First-principles data

We ran SG4 on Ca2Pd2Si (space group Immm) (at the lattice parameters of La2Pd2Si) (remark: doubtful) and found that its near-Fermi-level density of states (DOS, window half-width ≈ 0.2 eV) is 0.540 states/eV per atom.
When ordered Si0.5Sn0.25Ge0.25 (space group Cc) is calculated with hybrid DFT (HSE06) (remark: without LO-TO splitting), the ω_max(Γ) is 493 cm^-1.
Measurements on SnO2 (P42/mnm) find a volume of 11.91 Å³/atom (diffraction). We ran WC on cassiterite (tin dioxide) and found that its cell volume per atom is 12.1 Å^3/atom.
When HfSn2GeO8 (space group Imm2) is calculated with BEEF-vdW, the cell volume per atom is 12.0 Å^3/atom.